According to rMS-RPBEl, Au2Mg2SrSi2 (R-3m) has an average volume per atom of 21.0 Å³/atom.
According to M08-HX, Ga2ZnSeTe3 (C2) has a computed band gap of 4.38 eV.
According to PBEsol, Ta2LiNaS4 (P-3m1) has a heat of formation of -1.32 eV/atom.
At the rVV10 level, SnCdO2 (Pmm2) shows an orientationally averaged effective hole mass (harmonic average) of 0.210 m0.
According to r2SCAN+D3(BJ), RuP4 (ruthenium tetraphosphide) (C2221) has an average volume per atom of 15.3 Å³/atom. Experimentally, RuP4 (P-1) has a volume of 15.44 Å³/atom (diffraction).
According to vdW-DF2, Pb2Ta (Fddd) (under uniaxial strain of +3% in the [010] direction, other dimensions fixed) has an electronic density of states near the Fermi level (within about 0.4 eV) of 0.587 states/eV per atom.
According to PET-MAD-S 1.6 (machine-learned potential), Be4HgS3Se2 (Imm2) has a bulk elastic modulus of 79 GPa.
According to mBEEF, C6H14O5 (C2) (at 6 GPa) has a computed band gap of 7.09 eV.
At the PBEsol level, SrCaY2O8 (Cm) shows an electronic density of states near the Fermi level (within about 0.4 eV) of 0.889 states/eV per atom.
According to rSCAN, double perovskite RuLuBa2O6 (initial space group R-3) (remark: not the ground state) has a net spin moment of 0.30 μB/atom.
At the r2SCAN+D3(BJ) level, ZrMo2Se8 (C2/m) shows a mean first-shell distance ⟨R⟩ for the Se site of 2.440 Å.
According to PBEsol, MoWGeSi3 (P4mm) (+1.5% isotropic strain within the (001) plane) has an electronic density of states near the Fermi level (within about 0.2 eV) of 0.099 states/eV per atom, an E_strain of 9.084 meV/atom and a mean in-plane stress (negative in compression) of 6.979 GPa.
According to r2SCAN, CaTe2O5 (C2/c) has an electron effective mass of 0.91 m0.
At the PBEsol level, Re3Ru (Imm2) (-2.4% uniaxial strain along [001]) shows an electronic density of states near the Fermi level (within about 0.2 eV) of 0.729 states/eV per atom, an average electron speed at the Fermi level of 5.015 10⁵ m/s, an E_strain of 14.33 meV/atom and a stress along the uniaxial loading direction (positive for tension) of -13.39 GPa.
At the HSE06+D3 level, CS14 (R-3m) (pressure: 1 GPa) shows a computed band gap of 3.53 eV.
At the r2SCAN level, AgLi2InF6 (R3) shows a crystal density of 4.888 g/cm3, a mean nearest-neighbour (NN) spacing of 1.988 Å, a unit-cell parameter a of 5.380 Å, a c-axis lattice parameter of 14.26 Å and an average distance from the Ag site to its 6 nearest neighbors of 2.460 Å.
According to r2SCAN, Zn3CdS3Se (Cm) has an elastic-constant Debye temperature T_D of 291.8 K.
According to HSE06@PBE, ZrGeO4 (zirconium germanate) (Cmmm) has a computed band gap of 3.21 eV.
At the r2SCAN+D3(BJ) level, Pt2Ti2VS10 (P-3m1) shows a net spin moment of 0.07 μB/atom.
At the MACE-MPA-0 (machine-learned potential) level, Al2Rh2Y (I4/mmm) shows a heat of formation of -0.86 eV/atom.
According to TASK, C5H8NO3PS (P21/c) (remark: doubtful) has an orientationally averaged effective hole mass (harmonic average) of 5.577 m0.
According to TASK, Pb2TiSnO6 (P4/mmm) has an orientationally averaged effective hole mass (harmonic average) of 0.548 m0.
According to PET-OMat-S (machine-learned potential), InAuPdZr (F-43m) has an average volume per atom of 18.9 Å³/atom.
According to r2SCAN+rVV10, GaCu6Sb (Pmm2) (+2.25% [001]/[100] shear strain) has an electronic density of states near the Fermi level (within about 0.2 eV) of 0.259 states/eV per atom.